First-principles data

Hf3NbC2N2 (#8) / PET-MAD-S 1.6 (machine-learned potential) / shear modulus (Hill average): 152.8 GPa / Young's modulus (Hill average): 373.6 GPa / Poisson's ratio (Hill average): 0.222 / longitudinal speed of sound in a polycrystal: 5.990 km/s / transverse speed of sound in a polycrystal: 3.579 km/s / elastic Debye temperature: 517.4 K
Cd4SSeTe2 (#160) / PET-OMat-S+D3(BJ) (machine-learned potential) / shear modulus (Hill average): 13.38 GPa / Young's modulus (Hill average): 36.49 GPa / elastic constant C11: 66.17 GPa / elastic constant C12: 34.79 GPa / elastic constant C13: 31.70 GPa / elastic constant C33: 73.66 GPa
InGaBAs3 (#156) / SevenNet-0 (machine-learned potential) / shear modulus (Hill average): 21.88 GPa / Young's modulus (Hill average): 58.67 GPa / elastic constant C11: 88.16 GPa / elastic constant C12: 42.88 GPa / elastic constant C13: 44.25 GPa / elastic constant C33: 120.0 GPa
NaLiSc2Se4 (#123) / PET-OMAD-S (machine-learned potential) / shear modulus (Hill average): 37.72 GPa / Young's modulus (Hill average): 93.90 GPa / elastic constant C11: 122.1 GPa / elastic constant C12: 21.47 GPa / elastic constant C13: 22.71 GPa / elastic constant C33: 182.3 GPa
LiAgH3 (#161) / PET-MAD-S 1.6 (machine-learned potential) / shear modulus (Hill average): 23.45 GPa / Young's modulus (Hill average): 60.51 GPa / elastic constant C11: 80.35 GPa / elastic constant C12: 34.31 GPa / elastic constant C13: 33.87 GPa / elastic constant C33: 69.10 GPa
Li2SnTeO6 (#146) / PBE / shear modulus (Hill average): 87.02 GPa / Young's modulus (Hill average): 211.9 GPa / elastic constant C11: 227.9 GPa / elastic constant C12: 53.74 GPa / elastic constant C13: 81.04 GPa
Cu2GaScO4 (P-3m1) / MACE-MPA-0 (machine-learned potential) / shear modulus (Hill average): 45.51 GPa / Young's modulus (Hill average): 122.3 GPa / elastic constant C11: 184.9 GPa / elastic constant C12: 76.51 GPa / elastic constant C13: 89.39 GPa / elastic constant C33: 347.1 GPa
CoNiCu (#107) / MACE-MPA-0 (machine-learned potential) / shear modulus (Hill average): 78.42 GPa / Young's modulus (Hill average): 204.2 GPa / elastic constant C11: 301.0 GPa / elastic constant C12: 76.22 GPa / elastic constant C13: 135.8 GPa / elastic constant C33: 246.2 GPa
zinc-blende gallium antimonide (#216) / PET-OMat-S (machine-learned potential) / shear modulus (Hill average): 30.34 GPa / Young's modulus (Hill average): 74.52 GPa / elastic constant C11: 74.48 GPa / elastic constant C12: 31.29 GPa / elastic constant C44: 38.10 GPa / Poisson's ratio (Hill average): 0.228 [experiment: shear modulus 34.2 GPa (isotropic average of measured elastic constants), Young's modulus 76 GPa (cubic, 298 K), C11 88.4 GPa (cubic, single crystal), C12 40.37 GPa, C44 43.25 GPa, Poisson's ratio 0.3 (sphalerite)]
MgCdGa4O8 (#216) / PBE / shear modulus (Hill average): 62.03 GPa / Young's modulus (Hill average): 164.5 GPa / elastic constant C11: 204.2 GPa / elastic constant C12: 134.4 GPa / elastic constant C44: 91.14 GPa
InAlAsSb (#25) / PET-OMat-S (machine-learned potential) / shear modulus (Hill average): 26.23 GPa / Young's modulus (Hill average): 66.78 GPa
AlB2-type YB2 (P6/mmm) / PET-MAD-S 1.6 (machine-learned potential) / shear modulus (Hill average): 129.6 GPa / Young's modulus (Hill average): 296.1 GPa / elastic constant C11: 316.8 GPa / elastic constant C12: 43.96 GPa / elastic constant C13: 53.47 GPa / elastic constant C33: 305.2 GPa
titanium (#191) / PET-OMat-S (machine-learned potential) / shear modulus (Hill average): 62.95 GPa / Young's modulus (Hill average): 157.6 GPa / elastic constant C11: 203.0 GPa / elastic constant C12: 85.95 GPa / elastic constant C13: 29.14 GPa / elastic constant C33: 259.4 GPa [experiment: shear modulus 60 GPa (polycrystal, resonant ultrasound), Young's modulus 152 GPa (polycrystal, resonant ultrasound), C11 178.9 GPa (300 K, measured polycrystal stiffness), C12 90.2 GPa (300 K, measured polycrystal stiffness), C13 60.8 GPa (300 K, measured polycrystal stiffness), C33 228.4 GPa (300 K, measured polycrystal stiffness)]
Mo4Ge3Sn (#160) / PET-MAD-S 1.6 (machine-learned potential) / shear modulus (Hill average): 33.77 GPa / Young's modulus (Hill average): 93.03 GPa / elastic constant C11: 206.4 GPa / elastic constant C12: 144.9 GPa / elastic constant C13: 90.19 GPa / elastic constant C33: 135.8 GPa
GaAlBP3 (#156) / PET-MAD-S 1.6 (machine-learned potential) / shear modulus (Hill average): 63.69 GPa / Young's modulus (Hill average): 156.7 GPa / elastic constant C11: 176.3 GPa / elastic constant C12: 54.17 GPa / elastic constant C13: 41.00 GPa / elastic constant C33: 252.2 GPa
Ga3As2Sb (#44) / PET-OMat-S (machine-learned potential) / shear modulus (Hill average): 35.00 GPa / Young's modulus (Hill average): 86.17 GPa / Poisson's ratio (Hill average): 0.231 / Vickers hardness (empirical estimate): 5.285 GPa / longitudinal speed of sound in a polycrystal: 4.403 km/s / transverse speed of sound in a polycrystal: 2.604 km/s